DFT results

When Ge2O3 in R-3 is calculated with MACE-MPA-0 (machine-learned potential) (remark: doubtful: it includes the strain energy of another functional's geometry), the enthalpy of formation is -1.61 eV/atom. We ran r2SCAN on the (100) facet of tetragonal GeSbV in P4/nmm, #129 (9.0 Å thick layer) (remark: doubtful: it includes the strain energy of another functional's geometry) and found that its E<sub>surf</sub> is 1.18 J m⁻². We ran r²SCAN+D3(BJ) on the (010) surface of Sr2Zn3O5 in Immm (6.3 Å film) and found that its ionization potential is 4.49 eV. When a two-dimensional (2D) nanosheet of monoclinic SeTe<sub>3</sub>W<sub>2</sub> in P2/m, #10 (4 layers thick) is calculated with rVV10, the cleavage energy E<sub>cl</sub> is 0.49 J m⁻². When a neutral Si-on-N antisite (next to 2 Si) in SnGeSi4N8 in I-4 (28-atom cell) is calculated with r2SCAN, the M<sub>tot</sub> per cell is 1 μ_B and the largest local magnetic moment (spin contribution) is 0.194 μ_B. When substitutional Ag on the Cu site (AgCu) in monoclinic Cu<sub>2</sub>HgS<sub>2</sub>SiTe<sub>2</sub> in C2, #5 (site fraction 1/8) is calculated with r2SCAN, the ΔE<sub>sub</sub> is 0.17 eV. We ran r2SCAN on La2Ru2Cd in Immm and found that its calculated E<sub>gap</sub> is 0.00 eV. We ran HISS on orthorhombic Ta<sub>5</sub>W in Cmmm, #65 and found that its mean density of states in a window of roughly ±0.2 eV centred on E<sub>F</sub> is 0.826 states/eV per atom. We ran HSEsol on the (10-10) facet of hexagonal InZr<sub>3</sub> in P6<sub>3</sub>/mmc, #194 (10.8 Å thick layer) and found that its electron work function is 3.31 eV. We ran r2SCAN on a neutral Au vacancy (VAu) (site 3 of 3) in tetragonal AgAu<sub>4</sub>Ge<sub>3</sub>La<sub>2</sub> in P-4m2, #115 (30-atom supercell) and found that its mean density of states in a window of roughly ±0.4 eV centred on E<sub>F</sub> is 0.401 states/eV per atom. When substitutional Ga on the In site (GaIn) in CuAu-ordered copper indium disulfide in P-4m2, #115 (site fraction 1/8) is calculated with SevenNet-0 (machine-learned potential), the ΔE<sub>sub</sub> is -0.30 eV. When the (11-20) facet of rhombohedral BaSeSrTe in R3m, #160 (9.3 Å thick layer) is calculated with HSE06, the calculated E<sub>g</sub> (direct) is 2.643 eV. When substitutional Mo on the vanadium site (Mo<sub>V</sub>) (site 3 of 3) in trigonal Al<sub>2</sub>C<sub>2</sub>V<sub>3</sub>W in P3m1, #156 (site fraction 1/12) is calculated with r2SCAN, the mean density of states in a window of roughly ±0.4 eV centred on E<sub>F</sub> is 0.551 states/eV per atom. When substitutional C on the N site (CN) in tetragonal BaNPd in P4<sub>2</sub>/mmc, #131 (site fraction 1/8) is calculated with rev-vdW-DF2 (remark: doubtful: it includes the strain energy of another functional's geometry), the ΔE<sub>sub</sub> is 1.63 eV. We ran PBEsol on substitutional Cu on the Pt site (CuPt) (next to 2 Ga, 8 Pt and 2 Y) in tetragonal GaPt<sub>6</sub>Y in P4/mmm, #123 (site fraction 1/24) and found that its mean density of states in a window of roughly ±0.4 eV centred on E<sub>F</sub> is 0.543 states/eV per atom. When the (10-10) surface of Ga2AlAs3 in P31m (6.0 Å film) is calculated with PBEsol, the ionization potential is 5.37 eV. We ran HSE06 on substitutional Ag on the Bi site (AgBi) in tetragonal BiGaPt<sub>5</sub> in P4/mmm, #123 (site fraction 1/4) and found that its mean density of states in a window of roughly ±0.4 eV centred on E<sub>F</sub> is 0.376 states/eV per atom. When the (100) facet of orthorhombic Ga<sub>5</sub>PSb<sub>4</sub> in Imm2, #44 (4.2 Å thick layer) is calculated with r2SCAN, the EA is 3.82 eV. We ran HSE06 on hexagonal Al<sub>2</sub>Ir<sub>3</sub>Y in P6/mmm, #191 and found that its cell volume per atom is 16.7 Å³ per atom. We ran HISS on orthorhombic B<sub>6</sub>Ti<sub>5</sub> in Cmmm, #65 and found that its mean density of states in a window of roughly ±0.4 eV centred on E<sub>F</sub> is 0.282 states/eV per atom. When substitutional Ag on the Pd site (AgPd) in tetragonal La<sub>2</sub>O<sub>5</sub>Pd<sub>2</sub> in P4<sub>2</sub>/m, #84 (site fraction 1/8) is calculated with r2SCAN, the ΔE<sub>sub</sub> is 1.22 eV. As measured, undoped SrTiO3 (perovskite, I4/mcm) has a band gap of 3.26 eV (single crystal, 3 K, optical absorption). We ran HSE06 on substitutional Se on the Ti site (SeTi) in antiferrodistortive strontium titanium oxide (site fraction 1/8) and found that its calculated largest E<sub>g</sub> near the Fermi energy is 2.041 eV and its calculated electronic gap between occupied and empty levels is 2.041 eV. We ran r2SCAN on orthorhombic Br<sub>2</sub>Cl<sub>2</sub>Cs<sub>2</sub>Pt in Pmm2, #25 and found that its cell volume per atom is 39.8 Å³ per atom. When a two-dimensional (2D) nanosheet of monoclinic Hf<sub>4</sub>S<sub>7</sub>Se in Cm, #8 (2 layers thick) is calculated with rev-vdW-DF2, the calculated E<sub>gap</sub> is 1.14 eV.